formula; symmetry; functional; result; measured
rutile tin dioxide; #136; PET-OMAD-S (machine-learned potential); "elastic constant C44 87.47 GPa; Poisson's ratio (Hill average) 0.380; longitudinal speed of sound in a polycrystal 5.993 km/s; transverse speed of sound in a polycrystal 2.641 km/s; elastic Debye temperature 385.7 K"; C44 = 103.7 GPa (single crystal), Poisson's ratio = 0.29 (single crystal, Voigt-Reuss-Hill average of ultrasonic elastic constants), longitudinal speed of sound = 7.14 km/s (rutile, polycrystal), transverse speed of sound = 3.75 km/s (rutile, polycrystal), Debye temperature = 554.8 K (rutile, 298 K, from elastic constants, Hill average of measured single-crystal constants)
TaPtGa; F-43m; LDA; "elastic constant C44 102.3 GPa; Poisson's ratio (Hill average) 0.330; longitudinal speed of sound in a polycrystal 4.690 km/s; transverse speed of sound in a polycrystal 2.362 km/s; elastic Debye temperature 303.4 K"; -
NbPtTl; #216; PBEsol; "elastic constant C44 60.23 GPa; Poisson's ratio (Hill average) 0.350; longitudinal speed of sound in a polycrystal 4.194 km/s; transverse speed of sound in a polycrystal 2.017 km/s; elastic Debye temperature 247.4 K"; -
BeCa3N2O; #123; MACE-MPA-0+D3(BJ) (machine-learned potential); "elastic constant C44 38.09 GPa; Poisson's ratio (Hill average) 0.262; longitudinal speed of sound in a polycrystal 7.835 km/s; transverse speed of sound in a polycrystal 4.450 km/s; elastic Debye temperature 609.5 K"; -
AuHfMoTi; #99; MACE-MPA-0 (machine-learned potential); "elastic constant C44 50.21 GPa; Poisson's ratio (Hill average) 0.327; longitudinal speed of sound in a polycrystal 4.230 km/s; transverse speed of sound in a polycrystal 2.147 km/s; elastic Debye temperature 275.6 K"; -
Co6GaSi4Zn; #191; PET-OMat-S (machine-learned potential); "elastic constant C44 105.5 GPa; Poisson's ratio (Hill average) 0.240; longitudinal speed of sound in a polycrystal 6.869 km/s; transverse speed of sound in a polycrystal 4.015 km/s; elastic Debye temperature 563.9 K"; -
ordered Cd0.2Hg0.4Zn0.4Te; #160; PBEsol; "elastic constant C44 14.92 GPa; Poisson's ratio (Hill average) 0.332; longitudinal speed of sound in a polycrystal 3.143 km/s; transverse speed of sound in a polycrystal 1.576 km/s; elastic Debye temperature 166.2 K"; -
Cl2O2Sr2Zn; #139; SevenNet-l3i5 (machine-learned potential); "elastic constant C44 24.74 GPa; Poisson's ratio (Hill average) 0.270; longitudinal speed of sound in a polycrystal 4.632 km/s; transverse speed of sound in a polycrystal 2.600 km/s; elastic Debye temperature 325.0 K"; -
CsAgTe; P-6m2; PET-OMAD-S (machine-learned potential); "elastic constant C44 10.04 GPa; Poisson's ratio (Hill average) 0.264; longitudinal speed of sound in a polycrystal 2.759 km/s; transverse speed of sound in a polycrystal 1.562 km/s; elastic Debye temperature 156.4 K"; -
AlC2Mo2Ti MAX phase; -; PET-MAD-S 1.6 (machine-learned potential); "elastic constant C44 129.0 GPa; Poisson's ratio (Hill average) 0.257; longitudinal speed of sound in a polycrystal 7.046 km/s; transverse speed of sound in a polycrystal 4.028 km/s; elastic Debye temperature 578.7 K"; -
Au2Pd2SbSn; #107; SevenNet-l3i5 (machine-learned potential); "elastic constant C44 17.36 GPa; Poisson's ratio (Hill average) 0.410; longitudinal speed of sound in a polycrystal 3.214 km/s; transverse speed of sound in a polycrystal 1.256 km/s; elastic Debye temperature 155.8 K"; -
C2GeHf4Zn; #187; PET-OMAD-S (machine-learned potential); "elastic constant C44 75.81 GPa; Poisson's ratio (Hill average) 0.256; longitudinal speed of sound in a polycrystal 4.584 km/s; transverse speed of sound in a polycrystal 2.625 km/s; elastic Debye temperature 346.7 K"; -
CaCo2GeSi; #107; SevenNet-l3i5 (machine-learned potential); "elastic constant C44 51.51 GPa; Poisson's ratio (Hill average) 0.298; longitudinal speed of sound in a polycrystal 5.448 km/s; transverse speed of sound in a polycrystal 2.922 km/s; elastic Debye temperature 388.6 K"; -
ordered Mg2Sn0.5Si0.5O4; #82; MACE-MPA-0 (machine-learned potential); "elastic constant C44 50.03 GPa; Poisson's ratio (Hill average) 0.344"; -
CuGa2LaZn; #119; MACE-MPA-0 (machine-learned potential); "elastic constant C44 41.76 GPa; Poisson's ratio (Hill average) 0.275; longitudinal speed of sound in a polycrystal 4.138 km/s; transverse speed of sound in a polycrystal 2.304 km/s; elastic Debye temperature 284.2 K"; -
Au2InNi; #123; PET-OMat-S (machine-learned potential); "elastic constant C44 39.37 GPa; Poisson's ratio (Hill average) 0.395; longitudinal speed of sound in a polycrystal 3.433 km/s; transverse speed of sound in a polycrystal 1.429 km/s; elastic Debye temperature 187.6 K"; -